trigonal BaMn2F6 (space group P-31m, no. 162) by MACE-MPA-0 (machine-learned potential) (remark: without LO-TO splitting) → maximum zone-center phonon frequency (no LO-TO splitting) 383 cm^-1
monoclinic C6N6O3 (space group P21/c, no. 14), external pressure of 2 GPa by r2SCAN+D3(BJ) → V/N 12 Å³/atom [measured: C6N6O3 (P21/c) at ambient pressure: volume 13.90 Å³/atom (293 K, diffraction)]
Nb3CrN3 (space group Immm) by DFT (LDA) → heat of formation -1.1 eV per atom
monoclinic CH3Cl (space group P21/c, no. 14), external pressure of 2 GPa by rVV10 → lattice constant a 3.693 Å, b-axis length 8.470 Å, lattice parameter c 6.736 Å, ρ_calc 1.633 g/cm^3, average nearest-neighbor distance ⟨dNN⟩ 1.234 Å, distance from chlorine to the closest atom in its first coordination shell 1.806 Å
tetragonal Nb8Cd (space group I4/mmm, no. 139) by GFN1-xTB (tight binding) → bulk elastic modulus 83 GPa
orthorhombic Cd4SSe3 (space group Cmmm, no. 65) by DFT (PBEsol) → heat of formation -0.5 eV per atom
orthorhombic Hf3NiP (space group Cmcm, no. 63) by DFT (LDA) → density of states within about 0.2 eV of the Fermi energy 0.511 states/eV per atom
orthorhombic Cu2ZnZrS4 (space group Pmn21, no. 31) by PET-OMat-S+D3(BJ) (machine-learned potential) → bulk elastic modulus 81 GPa
Nb2MoSi2 (space group P4/mbm) by hybrid DFT (HSE06) → computed bandgap 0.0 eV
hexagonal CrV2WN4 (space group P-6m2, no. 187), [0001] axis strained by +3%, remaining dimensions unchanged by SOGGA → density of states within about 0.2 eV of the Fermi energy 0.548 states/eV per atom, strain energy 20.34 meV atom⁻¹, axial stress under uniaxial loading (tensile positive) 24.79 GPa
tetragonal CsHI2 (space group I4/mcm, no. 140), [100] axis strained by -1.5%, remaining dimensions unchanged by DFT (LDA) → mh* (harmonic average over directions) 0.766 m0, strain energy 0.645 meV atom⁻¹, axial stress under uniaxial loading (tensile positive) -0.336 GPa
orthorhombic CdHgS2 (space group Pna21, no. 33), +1.5% isotropic strain within the (001) plane by Stillinger-Weber (force field) → strain energy 4.338 meV atom⁻¹, average in-plane stress (tensile positive) 1.827 GPa
monoclinic C3Si7 (space group Cm, no. 8) by GFN1-xTB (tight binding) → density of states within about 0.2 eV of the Fermi energy 0.054 states/eV per atom
orthorhombic In2Al2PAs3 (space group Cmmm, no. 65) by DFT (r2SCAN) → V/N 20 Å³/atom
tetragonal C2HgN2 (space group I-42d, no. 122), shear strain of +3% between the [110] and [001] directions by optB88-vdW → mh* (harmonic average over directions) 2.157 m0
tetragonal Pd4Zn3Al (space group I4/mmm, no. 139) by MACE-MPA-0 (machine-learned potential) (remark: doubtful: it relaxed to a cell whose proportions differ from the given one's by over 8%) → lowest optical-branch frequency at the BZ center (negative for an imaginary mode) 92.12 cm^-1
Ruddlesden-Popper Sr2SnO4 (space group I4/mmm, no. 139), external pressure of 6 GPa by DFT (r2SCAN) → mh* (harmonic average over directions) 1.349 m0
trigonal PdNi2InSb (space group P3m1, no. 156) by mBEEF → density of states within about 0.2 eV of the Fermi energy 0.496 states/eV per atom
monoclinic Nb5CrN6 (space group C2/m, no. 12) by DFT (r2SCAN) (remark: not the ground state; doubtful: it includes the strain energy of another functional's geometry) → heat of formation -1.1 eV per atom
trigonal CsMnOsO6 (space group P312, no. 149) by WC → density of states within about 0.4 eV of the Fermi energy 0.330 states/eV per atom, DOS spin polarization near EF 4.48 %, maximum local spin moment 2.513 Bohr magnetons
rhombohedral CaLa2HfO6 (space group R-3, no. 148) by DFT (PBEsol) → mh* (harmonic average over directions) 1.920 m0, median optical transition energy 8.129 eV
tetragonal Pd2Pt2Al (space group I4/mmm, no. 139) by DFT (PBEsol) → density of states within about 0.2 eV of the Fermi energy 0.974 states/eV per atom
tetragonal Rh8Ge (space group I4/mmm, no. 139), +1.5% isotropic strain within the (110) plane by CHGNet 0.3.0 (machine-learned potential) → V/N 14 Å³/atom
Y2Co6Al3B (space group P-6m2) by MACE-MPA-0 (machine-learned potential) → bulk elastic modulus 120 GPa